Computed values

At the LDA level, rock-salt SnSe shows a volume of 25.5 Å³/atom. In the lab, it shows a volume of 27.27 Å³/atom (diffraction).
According to r²SCAN+D3(BJ)-ATM, Mg2Zn2SnSiO8 [Imm2] has a volume of 10.4 Å³/atom.
According to r²SCAN, rock-salt ZrC [Fm-3m] has a volume of 13.1 Å³/atom. In experiments on ZrC (Fm-3m), the volume is 12.98 Å³/atom (298 K, diffraction).
At the PBE+D3(BJ) level, Ga3In3S2Se4 [Cm, No. 8] shows a volume of 25.7 Å³/atom.
At the PBEsol level, KSbS2 [C2/c, No. 15] shows a volume of 29.0 Å³/atom.
According to SevenNet-0 (machine-learned potential), TiO2-II [Pbcn, No. 60] has a volume of 10.5 Å³/atom. Experiment gives TiO2 (P42/mnm) a volume of 10.40 Å³/atom (diffraction).
At the PET-OMAD-S+D3(BJ) (machine-learned potential) level, ZrHfSe4 [P2/c, No. 13] shows a volume of 22.6 Å³/atom.
At the PBEsol level, MgSi2 [R-3m, No. 166] shows a volume of 19.0 Å³/atom.
According to MACE-MPA-0+D3(BJ) (machine-learned potential), GaInO3 [R3c, No. 161] has a volume of 11.2 Å³/atom. Experiment gives GaInO3 (P63/mmc) a volume of 11.42 Å³/atom (diffraction).
At the PBEsol level, GaTiSb [Fdd2, No. 43] shows a volume of 18.0 Å³/atom.
At the SevenNet-l3i5 (machine-learned potential) level, InAlNSb [P3m1] shows a volume of 22.5 Å³/atom.
According to MACE-MPA-0 (machine-learned potential), SnSi3 [C2/m, No. 12] has a volume of 23.7 Å³/atom.